Calculated properties

orthorhombic In₃Ga₅P₂Sb₆ (space group Pmm2, orthorhombic), neutral P-site vacancy (next to 4 Ga), 32-site supercell by DFT-HSE06 (remark: doubtful) => total magnetization of the cell 0.000 μ_B, maximum site-projected spin moment 0.000 μ_B
orthorhombic Sc₂Ti₃Mn₃P₄ (space group Pmm2, orthorhombic) by PBEsol+DMFT => largest long-lived d-shell local moment in the paramagnetic state 3.264 μ_B, largest instantaneous d-shell moment m_inst 3.473 μ_B
orthorhombic Ca₂Al₂O₅ (space group Ima2, orthorhombic), Ti substitutional on Al (4-fold site), 1 out of 8 by DFT-r2SCAN => calculated largest Eg near the Fermi energy 2.598 eV, calculated occupied-unoccupied gap 1.359 eV
DyTaO4 (space group P2/c), (010) surface, 5.4 Å film by DFT-PBEsol (remark: not the ground state) => maximum site-projected spin moment 4.822 μ_B
covellite CuS (space group P63/mmc), neutral Cu vacancy (3-fold site), 36-atom cell by DFT-PBEsol => density of electronic states g(E) within roughly 0.4 eV on either side of the Fermi level 0.390 states/eV per atom
tetragonal V₄MoIr₅ (space group P4/mmm, tetragonal), (101) facet, film thickness 8.1 Å by DFT-HSE06 => work function 4.37 eV
LaZnPO (space group P4/nmm), (100) surface, 6.0 Å film by MACE-MPA-0 (machine-learned potential) => surface energy per unit area 0.95 J/m2
MgVN2 (space group R-3m), (11-20) surface, 5.8 Å film by DFT-r2SCAN => surface energy per unit area 2.06 J/m2
orthorhombic BaPtZn₃ (space group Cmc2₁, orthorhombic) by HISS => calculated bandgap 0.00 eV
ZrTiZnGa (space group I-4m2), (100) surface, 8.3 Å film by HISS+SOC => calculated bandgap 0.00 eV
rhombohedral TaNb₂C₂ (space group R3̄m, rhombohedral), vanadium substitutional on Nb, 1 out of 14 by DFT-r2SCAN => substitution energy E_sub 0.32 eV
monoclinic Ba₃Pd₇In₂ (space group C2/m, monoclinic), Tl substitutional on In, 1 out of 6 by DFT-HSE06 (remark: doubtful: it includes the strain energy of another functional's geometry) => substitution energy E_sub 0.65 eV
tetragonal Pd₃CuGa₂ (space group P4/mmm, tetragonal), (110) facet, film thickness 8.8 Å by DFT-HSE06 (remark: doubtful: it includes the strain energy of another functional's geometry) => surface energy per unit area 1.03 J/m2
monoclinic Ni₂P₂O₇ (space group C2/m, monoclinic), (110) facet, film thickness 5.0 Å by PBEsol+SOC (remark: not the ground state) => valence band maximum below the vacuum level 6.55 eV
YRuSn₂, (001) thin film, around 11 Å in thickness, indices relative to the ordered structure's axes by DFT-PBEsol => work function 4.08 eV
orthorhombic Ca₂CdAsBi (space group Cmc2₁, orthorhombic), (010) facet, film thickness 8.1 Å by DFT-PBEsol => valence band maximum below the vacuum level 3.00 eV
BaCrNiAs2 (space group I-4m2), neutral As vacancy, 25-atom cell by DFT-r2SCAN (remark: doubtful) => density of electronic states g(E) within roughly 0.4 eV on either side of the Fermi level 0.457 states/eV per atom, spin polarization P close to the Fermi level 69.87 %, total magnetization of the cell 13 μ_B, maximum site-projected spin moment 3.468 μ_B
rhombohedral Ta₈Ge₅ (space group R3̄m, rhombohedral), Sn substitutional on Ge (12-fold site), 1 out of 10 by DFT-PBEsol => substitution energy E_sub 1.28 eV
MgCdHg2Te4 (space group P-42m), In substituting for Cd, 1 in 4 by DFT-r2SCAN => calculated largest Eg near the Fermi energy 0.578 eV, calculated occupied-unoccupied gap 0.000 eV
Heusler YAu₂In (space group Fm3̄m, cubic) by DFT-PBEsol => volume per atom 20.4 Å³/atom; vs experiment: volume = 20.47 Å³/atom (diffraction)
GdAlO₃ perovskite (space group Pnma, orthorhombic), (100) facet, film thickness 5.3 Å by DFT-PBEsol => valence band maximum below the vacuum level 5.61 eV
TlCdF2Br (space group P4mm) by DFT-HSE06 => calculated Eg (direct) 4.173 eV
NaCl-type AlAs by DFT-PBEsol => density of electronic states g(E) within roughly 0.4 eV on either side of the Fermi level 0.378 states/eV per atom
monoclinic V₂Al₃ (space group C2/m, monoclinic) by DFT-r2SCAN => volume per atom 14.3 Å³/atom
orthorhombic In₃AsS₂ (space group Immm, orthorhombic), (010) facet, film thickness 11.1 Å by TASK => work function 3.58 eV
tetragonal Ti₄RuFe₃ (space group P4/mmm, tetragonal), (110) facet, film thickness 8.4 Å by DFT-HSE06 => calculated bandgap 0.00 eV
LiSrBi (space group Pnma), (100) surface, 4.0 Å film by r²SCAN+D4 => valence band maximum below the vacuum level 2.74 eV
rhombohedral TiNb₂Mo₄Al (space group R3̄m, rhombohedral), (101̄0) facet, film thickness 5.2 Å by DFT-HSE06 => calculated bandgap 0.00 eV
trigonal Zr₂Sn₂PtS₁₀ (space group P3̄m1, trigonal), Sc substitutional on Zr, 1 out of 6 by HSE06+D3(BJ) (remark: doubtful: it includes the strain energy of another functional's geometry) => substitution energy E_sub 0.57 eV
orthorhombic TlP₅ (space group Pmc2₁, orthorhombic), Si substitutional on P (site 4 of 8), 1 out of 20 by TASK (remark: doubtful) => total magnetization of the cell 0.331 μ_B, maximum site-projected spin moment 0.091 μ_B
tetragonal AuAl₈ (space group I4/mmm, tetragonal), (110) facet, film thickness 12.0 Å by DFT (LDA) => work function 4.59 eV
MgHg3STe3 (space group Amm2) by DFT-r2SCAN => G_Hill 12.93 GPa, Young's modulus (Voigt–Reuss–Hill average) 35.18 GPa, highest phonon frequency at q = 0 for the cell used in the calculation 269.6 cm⁻¹, VRH Poisson's ratio 0.361, polycrystalline longitudinal elastic wave velocity vl 2.994 km s⁻¹, vt (polycrystal) 1.398 km s⁻¹